Calculated properties

r2SCAN+U predicts that Mn$_9$Cu$_6$O$_{20}$ (space group P$\bar{1}$, triclinic) has a calculated electronic band gap of 0.18 eV.
r²SCAN predicts that BeCu$_2$GeSe$_4$ (space group I$\bar{4}$2m, tetragonal) has a cell volume per atom of 20.3 Å^3/atom.
HSE06 gives Al$_2$Te$_2$Se (space group Cc, monoclinic) a calculated electronic band gap of 2.87 eV.
When K3GeTe3 (C2/c) is measured, the volume is 37.66 Å³/atom (diffraction). r2SCAN+rVV10 gives K$_3$GeTe$_3$ (space group C2/c, monoclinic) a cell volume per atom of 36.7 Å^3/atom.
r2SCAN+rVV10 predicts that 312 MAX phase Ti$_3$GeC$_2$ has an E$_{form}$ of -0.98 eV per atom.
r²SCAN gives WNb$_3$Ta$_4$ (space group P4/mmm, tetragonal) a bulk modulus B of 202 GPa.
RPBE predicts that the (100) surface of Eu3PbO (space group Pm-3m) has a nitrogen adsorption energy calculated with the RPBE functional of -0.55 eV.
RPBE predicts that the (0001) surface of Li12Ag6In (space group R-3) (remark: on (0001), with the saddle 0.30 eV below the gas) has a dissociative adsorption barrier of gas-phase H$_2$O (RPBE) of 0.00 eV.
r²SCAN gives the (2 1 0) facet of FeAl (iron monoaluminide) (space group P4/mmm, tetragonal) an E$_{vac}$ − E$_F$ of 4.30 eV.
r²SCAN predicts that the (20-1) surface of HfTa11Si24 (space group C2) has a surface energy σ of 2.22 J/m².
r²SCAN predicts that FePd7 (space group I4/mmm) has a modulus of rigidity (G) of 66 GPa and a Young modulus of 177 GPa.
HSE06 gives TmSm$_3$O$_6$ (space group Ia$\bar{3}$, cubic) (remark: 4f moments left out) a total magnetic moment per atom of 0.00 μB/atom.
r2SCAN+rVV10 gives the In$_2$NaPSe$_2$(1 1 6) surface (space group I$\bar{4}$m2, tetragonal) a surface energy σ of 0.58 J/m².
LDA predicts that ZrNb5C6 (space group C2/m) has a cell volume per atom of 11.1 Å^3/atom.
r2SCAN+rVV10 predicts that InNbO3 (space group R-3) has a depth of the electron polaron state below the conduction band minimum of 1.18 eV, an electron self-trapping energy of 0.52 eV and a depth of the self-trapped electron level on Nb of 1.18 eV.
In the lab, Cd (P63/mmc) shows a volume of 21.59 Å³/atom (diffraction). r²SCAN predicts that hcp elemental cadmium has a cell volume per atom of 22.1 Å^3/atom.